Calculated properties

Ge-II
functional: PET-MAD-S 1.6 (machine-learned potential)
remark: without LO-TO splitting
highest-frequency Γ mode without LO–TO splitting: 151 1/cm
lab value: Ge (diamond type, Fd-3m): highest zone-centre phonon = 301 cm⁻¹ (Raman scattering)

ordered Ta0.5Nb0.5N in Imm2, #44, (001) in-plane biaxial strain of +1.6%
functional: DFT (PBEsol)
V/N: 10.9 Å^3/atom

GeSnS2Se2, sheet, on the lattice of ZrSnS2Se2
functional: DFT (PBE)
CBM depth below vacuum: 5.74 eV

ordered Sn0.1Ge0.9 in R3m, #160
functional: GFN1-xTB (tight binding)
near-Fermi-level density of states (DOS, window half-width ≈ 0.2 eV): 0.053 states/eV per atom

tin silicide (SnSi2) in P3m1, #156, (0001) in-plane biaxial strain of -3.6%
functional: DFT (PBEsol)
computed bandgap: 0.00 eV

ordered Hf0.25Ti0.75Si in Pm, #6, (001) in-plane biaxial strain of +2%
functional: DFT (PBEsol)
lattice constant a: 5.135 Å
lattice parameter b: 3.727 Å
lattice constant c: 6.454 Å
density ρ: 5.841 g/cc
mean nearest-neighbor separation: 2.520 Å
distance from titanium to the closest atom in its first coordination shell: 2.562 Å

Ta-Mn compound TaMn2 in P6_3/mmc, #194
functional: PET-OMat-S (machine-learned potential)
V/N: 13.1 Å^3/atom
lab value: volume = 13.26 Å³/atom (diffraction)

Ru-Cu-Al compound RuCuAl4 in P4/nmm, #129, (001) in-plane biaxial strain of +2%
functional: PW91
V/N: 17.0 Å^3/atom

ordered Ga0.5In0.5N in Cm, #8
functional: PET-MAD-S 1.6 (machine-learned potential)
formation energy per atom: -0.34 eV atom⁻¹

ordered Ta0.5Nb0.5C in P-6m2, #187
functional: PET-OMAD-S (machine-learned potential)
remark: without LO-TO splitting
highest-frequency Γ mode without LO–TO splitting: 656 1/cm

fluorite-type SnO2, lattice parameters set to ZrO2 values
functional: DFT (PBEsol)
remark: doubtful: the gap is so narrow that the bands may be inverted
orientationally averaged effective hole mass (harmonic average): 1.046 m₀

WTeO6 in P4mm, #99
functional: r2SCAN meta-GGA
remark: doubtful: it includes the strain energy of another functional's geometry
formation energy per atom: -1.57 eV atom⁻¹